[GGA-PBEsol] HgS3SeZn3 [P3m1]: calculated direct band gap = 0.822 eV
[HSE06@PBE] AsSbSeTe2 [R3m] (remark: doubtful: the step to a band edge, which was taken from another method's bands, may not hold here): calculated direct band gap = 0.259 eV
[r²SCAN] Al2GaInO6 [Cm], under biaxial strain of -2% in the (010) plane: calculated direct band gap = 3.953 eV
[HSE] 1T-Se2Sn [P-3m1], under uniaxial strain of -0.75% in the [0001] direction: calculated direct band gap = 1.317 eV; vs experimental value: unstrained Se2Sn (P-3m1): smallest direct gap = 1.62 eV (optical measurement)
[r²SCAN] GaKSe2 [I-42d], under biaxial strain of +1.6% in the (001) plane: calculated direct band gap = 2.141 eV
[GW (G0W0@PBE)] cubic perovskite O3PbTi: calculated direct band gap = 3.065 eV
[HSE06@PBE] SnBi4Te7 [P-3m1], -0.75% biaxial strain in the (0001) plane (remark: doubtful: the step to a band edge, which was taken from another method's bands, may not hold here): calculated direct band gap = 0.607 eV
[HSE06@PBE] WMo3Se8 [Pmm2], on the lattice of WMo3S8: calculated direct band gap = 1.220 eV
[HSE06@PBE] Janus SnSSe [P3m1]: calculated direct band gap = 2.004 eV
[HSE06@PBE] O2Sn [P3_221]: calculated direct band gap = 3.291 eV; vs experimental value: O2Sn (P42/mnm): band gap = 3.6 eV (300 K, optical)
[PBE0@PBE] GeRb2Se3 [C2/m], under uniaxial strain of -0.8% in the [001] direction: calculated direct band gap = 3.231 eV
[r2SCAN+rVV10] ordered GaTe0.25Se0.75 [P3m1], under biaxial strain of +1.6% in the (0001) plane: calculated direct band gap = 0.502 eV
[HSE06@PBE] wurtzite SZn, under biaxial strain of +1% in the (10-10) plane: calculated direct band gap = 3.084 eV; vs experimental value: unstrained SZn (2H, P63mc): band gap = 3.91 eV (2 K, gap at Gamma)
[r²SCAN] 4H-CSi, +2.4% biaxial strain in (0001), no Poisson relaxation: calculated direct band gap = 3.756 eV; vs experimental value: unstrained CSi (cubic, F-43m): smallest direct gap = 6.0 eV (300 K)
[WC] cubic O2Zr [Fm-3m], at a pressure of 7.5 GPa: calculated direct band gap = 3.757 eV; vs experimental value: O2Zr (monoclinic, P21/c) at ambient pressure: smallest direct gap = 5.3 eV (electron energy loss spectroscopy)
[GGA-PBE] Al4BGa3N8 [Pm]: calculated direct band gap = 3.028 eV
[HSEsol] As2In3P [P3m1], P3m1-ordered, unlike-pair fraction 17%: calculated direct band gap = 0.612 eV; vs experimental value: As2In3P (alloy, F-43m): band gap = 0.7 eV (0 K, transmission edge and photoluminescence)
[GGA-PBE] ilmenite-type MgGeO3 [R-3]: calculated direct band gap = 3.793 eV; vs experimental value: MgGeO3 (Pbca): optical gap = 5.68 eV (polycrystal, 295 K, diffuse reflectance)
[HSEsol] clinoenstatite (MgSiO3) [P21/c], -0.8% biaxial strain in the (010) plane: calculated direct band gap = 6.677 eV; vs experimental value: unstrained MgSiO3 (enstatite, Pbca): band gap = 8.8 eV (300 K, normal-incidence specular reflectance)
[GGA-PBE] PbCdSSe [R3m], -2% uniaxial strain along [0001]: calculated direct band gap = 0.832 eV
[LAK] GaInO4Zn [R3m], under uniaxial strain of -2.4% in the [0001] direction: calculated direct band gap = 2.036 eV; vs experimental value: unstrained GaInO4Zn (R-3m): band gap = 3.27 eV (powder, optical gap)
[PBE0@PBE] MgPbO2, sheet, -3% biaxial strain in its plane: calculated direct band gap = 5.048 eV
[DFT-LDA] HgZnTe2 [P3m1], +0.75% biaxial strain in the (0001) plane: calculated direct band gap = 0.171 eV
[HSE06@PBE] AlGaIn2O6 [Cm], +6.75% [001]/[010] shear strain: calculated direct band gap = 3.477 eV